Compound & Space group & measured & Method & Volume [Å³/atom] \\
\hline
Fe3Sn & P63/mmc & volume 13.98 Å³/atom (diffraction) & PET-OMat-S (machine-learned potential) & 13.9 \\
TaTi2Ni3Al18 & C2 & - & DFT (PBEsol) & 14.8 \\
Mg3ZnSi4N8 & C2 & - & PET-OMat-S+D3(BJ) (machine-learned potential) & 10.5 \\
Au2Ag7 & P-31m & - & MACE-MPA-0 (machine-learned potential) & 18.0 \\